First-principles data

## Al1 Lu1 O3 (space group R3c)
PBE results
average volume per atom: 10.3 Å3/atom

## Hg2PbS2Se (space group I-4m2)
PBEsol results
average volume per atom: 29.6 Å3/atom

## O10 Ta3 V1 (space group Pm), at 5 GPa
revPBE+D3(BJ)-ATM results
average volume per atom: 13.2 Å3/atom

## B-α CsSnI3
vdW-DF-cx results
average volume per atom: 48.1 Å3/atom
observed: CsSnI3 (Pnma): volume = 43.59 Å³/atom (300 K, diffraction)

## ordered Ge1.5Sn1.5N4 (space group Cc)
SevenNet-0 (machine-learned potential) results
average volume per atom: 14.9 Å3/atom

## ordered In0.5Ga0.5As0.5Sb0.5 (space group Pmm2)
PBEsol results
average volume per atom: 28.4 Å3/atom

## Pd1 Pt3 Zn4 (space group Pmm2), +2.25% biaxial strain in the (001) plane
SevenNet-l3i5 (machine-learned potential) results
average volume per atom: 15.0 Å3/atom

## La1 Nb1 S4 (space group Cm)
PBE+D3(BJ) results
average volume per atom: 22.5 Å3/atom

## NiAs-type NbS
MS2 results
average volume per atom: 15.5 Å3/atom
observed: volume = 15.42 Å³/atom (diffraction)

## Ge1 Ni2 (space group P63/mmc)
PBE results
average volume per atom: 11.9 Å3/atom

## Ca1 Hf2 O6 Pb1 (space group P4/mmm)
LDA results
average volume per atom: 13.3 Å3/atom

## Hf1 N2 Nb1 (space group P-6m2), +1.5% biaxial strain in the (0001) plane
PET-OMat-S (machine-learned potential) results
average volume per atom: 11.5 Å3/atom

## rosiaite-type SrSb2O6
r2SCAN results
average volume per atom: 14.6 Å3/atom
observed: volume = 14.35 Å³/atom (294 K, diffraction)

## fluorite-type AuGa2
rev-vdW-DF2 results
average volume per atom: 19.6 Å3/atom
observed: volume = 18.57 Å³/atom (diffraction)

## ordered Hf0.5Ti1.5N (space group Amm2), +1% uniaxial strain along [010]
RPBE results
average volume per atom: 13.6 Å3/atom

## Br4 Fe1 Na1 (space group P4/mmm)
PBEsol results
average volume per atom: 33.2 Å3/atom

## AuS (space group F-43m)
MACE-MPA-0 (machine-learned potential) results
average volume per atom: 22.9 Å3/atom

## Ni3Cu3Al2 (space group Pmm2)
r2SCAN results
average volume per atom: 11.5 Å3/atom

## ZrTi3N4 (space group C2/m), +1.5% uniaxial strain along [001]
GFN1-xTB (tight binding) results
average volume per atom: 9.5 Å3/atom

## tetragonal BiOI (space group P4/nmm), +0.8% biaxial strain in the (001) plane
r2SCAN+D3(BJ) results
average volume per atom: 24.7 Å3/atom
observed: unstrained BiOI (P4/nmm): volume = 24.34 Å³/atom (295 K, diffraction)

## ordered Ga2.5Al0.5N2P (space group P3m1), -4.5% biaxial strain in the (0001) plane
PBE results
average volume per atom: 13.4 Å3/atom

## GaAlN2 (space group Pmn21), -1.2% uniaxial strain along [100]
PBE results
average volume per atom: 11.1 Å3/atom

## MgRuSn4 (space group I4/mcm), +2.4% biaxial strain in the (001) plane
PBE results
average volume per atom: 23.1 Å3/atom
observed: unstrained MgRuSn4 (I4/mcm): volume = 21.21 Å³/atom (diffraction)

## epsilon-Bi2O3, -1% biaxial strain in the (100) plane
PBEsol results
average volume per atom: 17.3 Å3/atom
observed: unstrained Bi2O3 (Pccn): volume = 17.62 Å³/atom (293 K, diffraction)